Simulation summary

[GGA-PBE] Ru3IrO8 (space group R-3), F substituting for O (next to 3 Ru), 1 in 16: cell length a = 6.955 Å, lattice constant c = 8.432 Å, mean dopant-site bond length (CN = 3) = 2.103 Å, relative change in mean atomic volume = 1.030 %
[GGA-PBEsol] CsOs2O6 (space group I41/amd): cell length a = 7.194 Å, lattice constant c = 10.17 Å
[PBE+D3(BJ)] BaSnF4 (space group P4/nmm), Bi_Sn center, site fraction 1/4: cell length a = 4.429 Å, lattice constant c = 10.48 Å, mean dopant-site bond length (CN = 5) = 2.334 Å, relative change in mean atomic volume = -2.678 %
[GGA-PBE] BaCdSbF (space group P4/nmm): cell length a = 4.637 Å, lattice constant c = 9.942 Å, mass density = 6.068 g/cm³, mean distance to the closest neighbouring atom = 2.835 Å, shortest interatomic distance d_min = 2.714 Å [measured: a = 4.579 Å (single crystal, 200 K, single-crystal diffraction)]